BiNiO3 (space group R3c, #161), FM ordering | RPBE (remark: doubtful) | largest spin moment on one atom 0.698 μB; vs measured: BiNiO3 (P-1): ordered moment = 1.76 μB (for Ni, 5 K, neutron powder diffraction)
Ba3SrTe4 (space group Pm-3m, #221), -1% [110] uniaxial strain | GGA-PBEsol | lowest optical phonon at the zone centre (negative if imaginary) 39.70 cm⁻¹ | mean electronic relative permittivity 6.277 | long-wavelength refractive index (mean over directions) 2.506
F3NaZn (space group Pnma, #62), (001) biaxial strain, ε = -1.5% | HSE06@PBE | computed band gap 6.42 eV
NiAs-type NiTe (space group P63/mmc, #194) | GGA-PBEsol | volume 17.7 Å³ per atom; vs measured: volume = 18.15 Å³/atom (diffraction)
K4SnO4 (space group P-1), -0.5% biaxial strain in the (001) plane | GGA-PBEsol | electron effective mass 0.45 electron masses
CuAsCl4 (space group C2/m) | r2SCAN+D3(BJ)-ATM (remark: doubtful) | electron effective mass 0.75 electron masses
WMoO6 (space group P4mm), -0.75% biaxial strain in the (001) plane | GGA-PBE | volume 14.4 Å³ per atom
GaN4Pb2Ta (space group P4mm, #99) | MACE-MPA-0+D3(BJ) (machine-learned potential) | lowest optical phonon at the zone centre (negative if imaginary) -151.0 cm⁻¹
CoFeNi (space group Pmm2, #25) | EAM (force field) | bulk modulus 153 GPa; vs measured: CoFeNi (alloy, Fm-3m): bulk modulus = 177 GPa (from single-crystal sound velocities)
B1 BeSe | TASK | computed smallest direct gap 4.533 eV; vs measured: BeSe (zincblende, F-43m): smallest direct gap = 5.5 eV (direct gap at zone centre)
TiNbCl6 (space group Fm-3m), on the lattice of ZrNbCl6 | SCAN | density of states within about 0.2 eV of the Fermi level 0.726 states/eV per atom
Cu2InO4Sc (space group C2/m, #12), (001) biaxial strain, ε = -2% | LDA (remark: doubtful) | hole mass (harmonic mean over directions) 2.731 m_e
COV2 (space group R-3m, #166), (0001) biaxial strain, ε = +2% | WC (remark: doubtful: it includes the strain energy of another functional's geometry) | energy relative to the unstrained cell 13.49 meV/atom
MgGeN2 (space group P3m1), -2.25% biaxial strain in the (0001) plane, other dimensions held | PBE0 | computed smallest direct gap 2.381 eV; vs measured: MgGeN2 (Pna21): band gap = 4.28 eV (film, optical transmittance)
FeKSe2 (space group C2/c, #15) | MACE-MPA-0 (machine-learned potential) (remark: doubtful: it relaxed to a cell whose proportions differ from the given one's by over 8%) | formation energy -0.66 eV per atom
Si6Ta2Ti (space group C222, #21) | GGA-PBE | formation energy -0.52 eV per atom